Calculated properties

LaNi2Si [R-3m], (11-20) surface, 4.0 Å film
functional: PBE
calculated band gap: 0.0 eV

ZrNbW2N4 [Pmm2], neutral H interstitial, 32-atom cell
functional: PBEsol
remark: doubtful
density of states within about 0.4 eV of the Fermi level: 0.306 states/eV per atom

YGaAl2O6 [R32]
functional: PBEsol
remark: doubtful: the cell and its end members may not have kept one structure
energy of mixing from YAlO3 and GaAlO3 in the R-3c structure: 69.06 meV/atom

Ni3Al5 [C2/m], Fe substituting for Ni (site 2 of 2), 16.7% Fe
functional: PBEsol
lattice constant a: 9.309 Å
lattice constant b: 5.427 Å
lattice constant c: 4.400 Å
mean distance from the doped site to its 12 nearest neighbours: 2.638 Å
change in volume per atom: 0.161 %

Zr4PtZn [C2/m], (1 0 0) face, 10.7 Å film
functional: LDA
work function: 4.1 eV

Al2PAs [Cm], (0 1 0) face, 7.9 Å film
functional: HSE06+D4
calculated band gap: 2.0 eV

La2TiMoN4 [P-6m2]
functional: LDA (VWN)
density of states within about 0.4 eV of the Fermi level: 0.258 states/eV per atom

rhombohedral Sb [R-3m], neutral C interstitial, 32-atom cell, from the pure elements
functional: MACE-MPA-0 (machine-learned potential)
formation energy: 3.2 eV

CdO, thin (001)-oriented layer, about 7 Å thick, with Mn for the outermost Cd
functional: PBE
net magnetic moment: 1.7 μB per atom

LiAg, thin (10-10)-oriented layer, about 8 Å thick, with Au for the outermost Li
functional: WC
work function: 4.6 eV

altaite (PbTe)
functional: LDA
volume: 32 Å³ per atom
expt.: volume = 33.61 Å³/atom (298 K, diffraction)

TiCu [Amm2], Zr substituting for Ti (site 3 of 3), 16.7% Zr
functional: MS2
density of states within about 0.4 eV of the Fermi level: 0.951 states/eV per atom

KInS2 [R-3m], neutral F_i, 28-atom cell
functional: PBE+D3
calculated widest gap near the Fermi level: 1.889 eV
calculated gap between filled and empty levels: 0.000 eV

Mo2S2SeTe [P3m1], neutral Mo vacancy (next to 3 S and 3 Te), 24-atom cell, from the pure elements
functional: rev-vdW-DF2
formation energy: 3.8 eV

Ta3Mo2WN6 [P3]
functional: r2SCAN
calculated band gap: 0.0 eV

Ni2Ge3 [P-3m1], (10-10) face, 10.5 Å film
functional: PBE
calculated band gap: 0.0 eV

B2 ZnAu [Pm-3m], neutral Zn vacancy, 32-atom cell, Au-rich
functional: PBEsol
formation energy: 0.3 eV

Pt2Ni3Cu, thin (001)-oriented layer, about 12 Å thick ({101} on the underlying tetragonal axes), with Pd for the outermost Ni
functional: PBEsol
remark: doubtful
density of states within about 0.2 eV of the Fermi level: 1.453 states/eV per atom

YScAl4N6 [Cm], S substituting for N (next to 3 Al and 1 Sc), 1 in 18
functional: PBE
calculated widest gap near the Fermi level: 2.522 eV
calculated gap between filled and empty levels: 0.000 eV

SnGeCr2Te6, 2D sheet
functional: PET-OMat-S (machine-learned potential)
formation energy: -0.2 eV per atom

O3-KCrS2, (11-20) face, 7.2 Å film
functional: PBEsol
net magnetic moment: 0.8 μB per atom

NiAs-type TiAs, (11-20) face, 5.4 Å film
functional: LDA
density of states within about 0.4 eV of the Fermi level: 0.820 states/eV per atom

alpha-SnO [P4/nmm], neutral O vacancy, under +0.5% of biaxial strain in the (001) plane, 32-atom cell
functional: PBE+D3(BJ)
density of states within about 0.4 eV of the Fermi level: 0.054 states/eV per atom

Fe2CoPt2Ni3 [C2/m]
functional: r2SCAN
remark: doubtful: it includes the strain energy of another functional's geometry
formation energy: -0.2 eV per atom